First-principles data

Q: What does r2SCAN+D4 give for CsK3Cl4 [Cmmm]?
A: The V/N is 33.8 Å^3/atom.

Q: What does PBEsol+D3 give for Cs3ClI2 [P-3m1]?
A: The V/N is 50.2 Å^3/atom.

Task: estimate the PET-OMat-S (machine-learned potential) result for monoclinic Ti₄MoWAl₆ [C2/m] (+0.8% uniaxial strain along [010]).
Answer: V/N 15.9 Å^3/atom

Q: What does PBEsol give for rhombohedral In₄Ga₃P₇ [R3m]?
A: The V/N is 23.1 Å^3/atom.

Q: What does r2SCAN-L give for orthorhombic NbMoGe₂ [Imm2]?
A: The V/N is 17.2 Å^3/atom.

Q: What does HSE06 give for ScTa3Nb4 [P4/mmm]?
A: The V/N is 18.5 Å^3/atom.

Task: estimate the HSE06+D3(BJ) result for triclinic Bi₃SbS₄Br₄ [P1] (+1.2% biaxial strain in the (100) plane).
Answer: V/N 26.5 Å^3/atom

Task: estimate the HSE06 result for monoclinic La₃SbBiAs [C2/c].
Answer: V/N 33.6 Å^3/atom

Task: estimate the PBEsol result for hexagonal NiCuAl₂ [P-6m2].
Answer: V/N 12.7 Å^3/atom

Q: What does WC give for WGa2 [R-3m]?
A: The V/N is 16.7 Å^3/atom.

Q: What does r2SCAN give for orthorhombic Sc₂AsSe [Pmmn]?
A: The V/N is 20.6 Å^3/atom.

Q: What does BEEF-vdW give for orthorhombic Mg₂Cu₃In [Cmmm]?
A: The V/N is 16.5 Å^3/atom.

Task: estimate the HSE06 result for orthorhombic Pd₄Au [Immm] (+0.5% biaxial strain in the (010) plane).
Answer: V/N 15.5 Å^3/atom

Experiment gives MgTl (Pm-3m) a volume of 23.88 Å³/atom (diffraction).
Task: estimate the r2SCAN result for B2 MgTl.
Answer: V/N 23.9 Å^3/atom

Q: What does EAM (force field) give for tetragonal FePt₂Ni [P4/mmm] (+0.5% biaxial strain in the (001) plane)?
A: The V/N is 12.7 Å^3/atom.

Task: estimate the HSE06 result for RuAu3 [Cmmm].
Answer: V/N 16.4 Å^3/atom

Q: What does HSE06 give for Cu2MgSiSe2Te2 [Fmm2]?
A: The V/N is 25.0 Å^3/atom.

Task: estimate the EAM (force field) result for Pd3Ag [Pmm2].
Answer: V/N 15.3 Å^3/atom

Q: What does PBEsol+D3(BJ) give for rhombohedral In₃Al₄P₇ [R3m] (+2.4% uniaxial strain along [1-100])?
A: The V/N is 22.4 Å^3/atom.

Experimentally, unstrained GdTaO4 (P2/c) has a volume of 12.61 Å³/atom (diffraction).
Task: estimate the PBEsol result for monoclinic GdTaO₄ [P2/c] (-2% biaxial strain in the (001) plane).
Answer: V/N 12.1 Å^3/atom

Task: estimate the HSE06 result for FeRuIr6 [Cmmm] (remark: not the ground state; doubtful).
Answer: V/N 13.8 Å^3/atom

Task: estimate the MACE-MPA-0 (machine-learned potential) result for tetragonal YB₂C₂ [P4/mbm].
Answer: V/N 10.2 Å^3/atom

As measured, unstrained InSb (F-43m) has a volume of 34.12 Å³/atom (diffraction).
Task: estimate the HSE06 result for InSb-IV [Cmcm] (+1.2% uniaxial strain along [001]).
Answer: V/N 28.2 Å^3/atom

Q: What does PBEsol give for monoclinic CsKCd₂SPo₂ [Cm] (+3.6% biaxial strain in the (001) plane)?
A: The V/N is 37.2 Å^3/atom.

Measurements on unstrained ReO3 (Pm-3m) find a volume of 13.02 Å³/atom (diffraction).
Q: What does WC give for cubic ReO₃ (+1% uniaxial strain along [111])?
A: The V/N is 13.3 Å^3/atom.

Q: What does r2SCAN+SOC give for orthorhombic LaAuSe₂ [Pnnm] (-3% biaxial strain in the (010) plane)?
A: The V/N is 28.1 Å^3/atom.

Q: What does AM05 give for tetragonal ZnSnSb₂ [I-42d]?
A: The V/N is 31.3 Å^3/atom.

Q: What does PBEsol give for tetragonal BaAl₂AgSi [I4mm]?
A: The V/N is 21.5 Å^3/atom.

In the lab, unstrained TaB (Cmcm) shows a volume of 11.21 Å³/atom (diffraction).
Task: estimate the HSE06 result for CrB-type TaB (+0.8% biaxial strain in the (001) plane).
Answer: V/N 11.3 Å^3/atom

Task: estimate the r2SCAN-L result for ScAgSSe [R3m].
Answer: V/N 22.4 Å^3/atom

Q: What does r2SCAN give for Cu6TaVSe8 [P-4m2]?
A: The V/N is 22.2 Å^3/atom.

Q: What does PBEsol give for monoclinic Sr₂In₂O₂Te₃ [C2/m]?
A: The V/N is 25.3 Å^3/atom.